BiInSe2Te (R3m), two-dimensional crystal, 3L; HSE06; computed Eg 0.72 eV
Pt2Si (I4/mmm); PBEsol; cell parameter a 3.931 angstrom; lattice constant c 5.942 angstrom [measured: a = 3.948, c = 5.963 Å (diffraction)]
C2Pa, (001) surface slab, thickness of about 9 Å, with substitution of the outermost C by Ge; PBEsol; workfunction 4.85 eV
Se2V (P-3m1), neutral Cu(i), 24-atom supercell, Se-rich conditions; MACE-MPA-0 (machine-learned potential) (remark: doubtful: it includes the strain energy of another functional's geometry); defect formation enthalpy ΔHf 0.68 eV
VW3(010) surface (Cmmm), t_film = 4.4 Å; PBEsol; mean density of states in a window of roughly ±0.2 eV centred on EF 1.326 states/eV per atom
Ga3In3Se4Te2 (Cm), two-dimensional crystal, thickness 1 layer; PBE+D3(BJ); energy of cleavage 0.31 J/m2
hexagonal-diamond Ge(10-10) surface (P6_3/mmc), H-passivated thin film, t = 3.5 Å; PBE; CBM depth below vacuum 3.35 eV
GeS4Sc2 (I-4m2); SevenNet-l3i5 (machine-learned potential); cell volume per atom 20.7 Å³ per atom